{"compound": "NbGe2Sb", "space_group": "R3m", "method": "GGA-PBE", "density of states within about 0.2 eV of the Fermi level [states/eV per atom]": 0.607, "mean Fermi velocity [10⁵ m/s]": 3.304}
{"compound": "Sb2FeAlO6", "space_group": "C2/m", "method": "LAK", "remark": "doubtful", "net magnetic moment [μB per atom]": 0.25}
{"compound": "Si₂VMo₂N₅", "space_group": "#160", "system": "uniaxial strain ε = -1.5% along [0001]", "method": "LDA", "density of states within about 0.2 eV of the Fermi level [states/eV per atom]": 0.484}
{"compound": "YLuAl₂O₆", "space_group": "#164", "method": "MACE-MPA-0+D3(BJ) (machine-learned potential)", "bulk modulus [GPa]": 178}
{"compound": "ordered InCl₀.₅I₀.₅", "space_group": "#38", "system": "uniaxial strain ε = +1.5% along [010]", "method": "rev-vdW-DF2", "computed band gap [eV]": 0.94}
{"compound": "Nb5Sn3", "space_group": "I4/mcm", "method": "PBE+SOC", "computed band gap [eV]": 0.00}
{"compound": "alpha-quartz silicon(IV) oxide", "space_group": "#154", "method": "GGA-PBEsol", "remark": "doubtful", "Poisson's ratio (Hill average)": 0.059, "expt.": "Poisson's ratio = 0.082 (trigonal, 293 K, polycrystal average from single-crystal data)"}
{"compound": "Ba2FeNbO6", "space_group": "P4/mmm", "system": "+2.4% biaxial strain in the (001) plane, other dimensions held", "method": "GGA-PBEsol", "mean distance to the nearest neighbour [Å]": 2.168, "shortest distance from O to its first shell of neighbours [Å]": 1.955, "longest distance from O to its first shell of neighbours [Å]": 2.176}
{"compound": "beta-NaS", "space_group": "P63/mmc", "system": "+1% biaxial strain in the (0001) plane", "method": "PBE+D3(BJ)", "volume [Å³ per atom]": 21.4, "expt.": "unstrained NaS (R-3m): volume = 26.23 Å³/atom (diffraction)"}
{"compound": "ordered Zn₃Ga₀.₅Al₁.₅O₆", "space_group": "#8", "system": "biaxial ε_∥ = +2%, (001) plane", "method": "HSE06@PBE", "computed smallest direct gap [eV]": 3.269}
{"compound": "W₂CO", "space_group": "#9", "method": "GGA-PBE", "density of states within about 0.4 eV of the Fermi level [states/eV per atom]": 0.423}
{"compound": "ordered Ba₀.₅Sr₀.₅ZrO₃", "space_group": "#38", "system": "+2.25% [100]/[010] shear strain", "method": "GGA-PBEsol", "remark": "doubtful", "hole mass (harmonic mean over directions) [m_e]": 1.284}
{"compound": "C15 CaAl₂", "system": "under 0.5 GPa pressure", "method": "r²SCAN", "density of states within about 0.2 eV of the Fermi level [states/eV per atom]": 0.424}
{"compound": "NbWO₄", "space_group": "#187", "system": "biaxial ε_∥ = +0.5%, (0001) plane", "method": "PBE+D3(BJ)", "density of states within about 0.2 eV of the Fermi level [states/eV per atom]": 0.433, "energy relative to the unstrained cell [meV/atom]": 1.111, "mean in-plane stress, positive in tension [GPa]": 3.034}
{"compound": "ordered In₀.₅Ga₀.₅AlO₃", "space_group": "#146", "method": "GGA-PBEsol", "remark": "doubtful", "hole mass (harmonic mean over directions) [m_e]": 1.924}
{"compound": "Gd4ZrNiBi9", "space_group": "P2/c", "method": "PBE+U", "largest spin moment on one atom [μB]": 6.940}